First-principles data

crystal & symmetry & case & functional & remark & result & measured \\
\hline
Mo₂ReS₈W & Imm2 & - & optB88-vdW & - & volume 18.2 Å³/atom & - \\
orthorhombic NiSiTi & Pnma & -1% biaxial strain in the (001) plane & LDA & - & volume 12.2 Å³/atom & unstrained NiSiTi (Pnma): volume 13.19 Å³/atom (diffraction) \\
HfN₂Pb & P3m1 & - & PBE+D3(BJ) & - & calculated smallest direct gap 1.090 eV & - \\
ReSSe & R3m & - & TPSS & - & density of states within about 0.2 eV of the Fermi level 0.676 states/eV per atom; mean Fermi velocity 3.601 10⁵ m/s & - \\
rutile SnO2 & P42/mnm & +1.5% shear strain between [100] and [001] & MACE-MPA-0+D3(BJ) (machine-learned potential) & - & energy relative to the unstrained cell 0.761 meV/atom; shear stress 1.319 GPa & - \\
CaMn₂Se₄ & Fd3̄m & - & MACE-MPA-0 (machine-learned potential) & - & volume 25.2 Å³/atom & - \\
BaSrZr2O6 & I-42m & - & rigid-ion Morse (force field) & - & volume 14.5 Å³/atom & - \\
ordered W₀.₇₅Mo₀.₂₅SSe & Cm & +1.6% biaxial strain in the (100) plane & PBE+D3(BJ) & doubtful & electron effective mass 0.63 m_e & - \\
AsClMn₂ & P4mm & +1.2% biaxial strain in the (001) plane & rev-vdW-DF2 & - & magnetic moment 0.00 μB/atom & - \\
Co2TiAl4 & Cm & -1.5% uniaxial strain along [001] & LDA & - & volume 12.7 Å³/atom & - \\
beta-NbRu & - & - & MS2 & - & calculated band gap 0.00 eV & - \\
ordered Sn₀.₂₅Ge₀.₇₅Se & Pm & -1.5% uniaxial strain along [010] & rev-vdW-DF2 & - & calculated smallest direct gap 0.813 eV & - \\
AlN₃ScY & Imm2 & - & PET-OMat-S (machine-learned potential) & - & lowest optical phonon at the zone centre (negative if imaginary) -228.2 cm⁻¹ & - \\
S₂Se₂SnV & P3m1 & -4.5% uniaxial strain along [1-100], other dimensions held & optB88-vdW & - & magnetic moment 0.18 μB/atom & - \\
ordered Mg₀.₅Zn₀.₅Te & R3m & - & PBE0@PBE & - & calculated band gap 2.87 eV & - \\
Ru2IrNi & P2/m & - & GGA-PBE & - & volume 13.4 Å³/atom & - \\